Computed values

According to MACE-MPA-0+D3(BJ) (machine-learned potential), monoclinic ordered Ga₀.₅In₀.₅N in Cm, No. 8 has a volume per atom of 13.4 Å3/atom.
According to DFT-PBEsol, AlB2-type BaGa₂ (remark: without LO-TO splitting) has a maximum zone-center phonon frequency (no LO-TO splitting) of 200 cm⁻¹.
At the rev-vdW-DF2 level, trigonal BiGe₂SbSe₅ in P3m1, No. 156 (remark: doubtful: the gap is so narrow that the bands may be inverted) shows a conduction-band effective mass of 0.14 m0.
At the DFT (LDA) level, L10 AuCu in P4/mmm (remark: doubtful: it includes the strain energy of another functional's geometry) shows an E − E(P6̄m2) of -103.5 meV per atom.
At the SevenNet-l3i5 (machine-learned potential) level, rhombohedral Co₃NiSi₄ in R3, No. 146 (under an applied pressure of 4 GPa) shows a volume per atom of 10.8 Å3/atom.
According to LAK, monoclinic Au₃Bi₂Sn in C2/m, No. 12 (remark: doubtful) has an average DOS within approximately ±0.2 eV of the Fermi level of 0.354 states/eV per atom.
At the DFT-PBEsol level, GaAl3O6 in R3 (-0.75% biaxial strain in the (11-20) plane) shows a computed band gap of 4.85 eV. Experiment gives GaAl3O6 (alloy, R-3c) a band gap of 7.88 eV (film, XPS energy-loss onset).
According to PET-OMat-S (machine-learned potential), monoclinic Mn₂AlP in P2₁, No. 4 has a VRH shear modulus G of 91.88 GPa, an E_VRH of 222.4 GPa, a Poisson's ratio (Voigt–Reuss–Hill average) of 0.210, a polycrystalline longitudinal sound velocity of 6.611 km s⁻¹, a S-wave velocity of the polycrystalline material of 4.004 km s⁻¹ and a θD from the mean sound velocity of 573.0 K.
According to PET-OMAD-S (machine-learned potential), orthorhombic ordered Hf₀.₂₅Ti₀.₇₅O₂ in C222, No. 21 (under uniaxial strain of -1.2% in the [010] direction) has a volume per atom of 11.9 Å3/atom.
At the rev-vdW-DF2 level, trigonal CrNbS₂Se₂ in P3m1, No. 156 shows a volume per atom of 18.9 Å3/atom.
According to DFT-PBEsol, trigonal CdSnS₂ in P3m1, No. 156 has a computed band gap of 0.83 eV.
According to DFT (LDA), triclinic HFeO₂ in P1̄, No. 2 (under an applied pressure of 6 GPa) has a computed band gap of 0.32 eV.
According to WC, orthorhombic SnSrZr₂O₆ in Cmmm, No. 65 has a volume per atom of 13.7 Å3/atom.
According to DFT-PBEsol, orthorhombic LiSnSb in Cmc2₁, No. 36 has a volume per atom of 24.4 Å3/atom.
According to DFT (LDA), rhombohedral Pt₃NiAl₄ in R3, No. 146 (remark: doubtful: it includes the strain energy of another functional's geometry) has a formation energy from the elements of -0.97 eV/atom.
At the optB88-vdW level, hexagonal WSeTe in P6₃mc, No. 186 ((0001) plane strained biaxially by -0.75%) shows a volume per atom of 23.3 Å3/atom.
According to DFT (LDA), cubic rubidium aluminate in Fd3̄m, No. 227 has a computed band gap of 3.36 eV.
According to DFT-PBEsol, trigonal ordered In₀.₅Al₀.₅N in P3m1, No. 156 has a formation energy from the elements of -0.62 eV/atom.
At the DFT-PBEsol level, SrCaTa2O6 in I-42m (at 12 GPa) shows a volume per atom of 11.9 Å3/atom.
At the DFT-PBEsol level, TaWMoP3 in P3m1 (+4.5% uniaxial strain along [0001], other dimensions held) (remark: doubtful: the k-mesh, or the interpolation on it, may be too coarse) shows an average DOS within approximately ±0.2 eV of the Fermi level of 0.448 states/eV per atom.
According to revPBE, B6P in R-3m has a computed minimum direct band gap of 2.527 eV.
According to PET-OMat-S (machine-learned potential), trigonal Ti₂TaWCo₈ in P3m1, No. 156 has a volume per atom of 12.2 Å3/atom.
According to SCAN, TiAl3N4 in Pm-3m has a computed band gap of 0.00 eV.
At the r²SCAN+rVV10 level, orthorhombic ordered W₀.₂₅Mo₀.₇₅Te₂ in Pmm2, No. 25 ((010) plane strained biaxially by -2%) shows an E_strain of 10.56 meV per atom and a mean in-plane stress (negative in compression) of -3.342 GPa.
At the DFT-PBEsol level, monoclinic FePtNi₂ in P2/m, No. 10 shows a shortest Ni nearest-neighbour distance of 2.426 Å and a longest Ni bond length in the first coordination shell of 2.648 Å.
At the DFT-PBE level, monoclinic Cs₂FeGaS₄ in C2, No. 5 ((001) plane strained biaxially by +3%) (remark: doubtful) shows a directionally averaged hole effective mass (harmonic mean) of 2.985 m0.
According to DFT (LDA), tetragonal ordered W₀.₇₅Mo₀.₂₅O₃ in P4mm, No. 99 has a computed band gap of 0.19 eV.
According to PET-MAD-S 1.6+D3(BJ) (machine-learned potential), trigonal In₂AlP₃ in P3m1, No. 156 (in the unit cell of In₂AlAs₃) (remark: without LO-TO splitting) has a maximum zone-center phonon frequency (no LO-TO splitting) of 395 cm⁻¹.
At the DFT-PBEsol level, trigonal ScBAlN₃ in P3m1, No. 156 shows a computed band gap of 2.66 eV.
At the GFN1-xTB (tight binding) level, rhombohedral Ge₃SiC in R3m, No. 160 shows a lowest zone-centre optic mode frequency (negative when imaginary) of 45.63 cm⁻¹.
According to DFT (LDA), Pb2ZrTiO6 in Pmm2 (+2% uniaxial strain along [001]) has a computed minimum direct band gap of 2.315 eV.
According to RPBE, monoclinic PtNiGeSi in Pm, No. 6 (remark: doubtful: it includes the strain energy of another functional's geometry) has a formation energy from the elements of -0.45 eV/atom.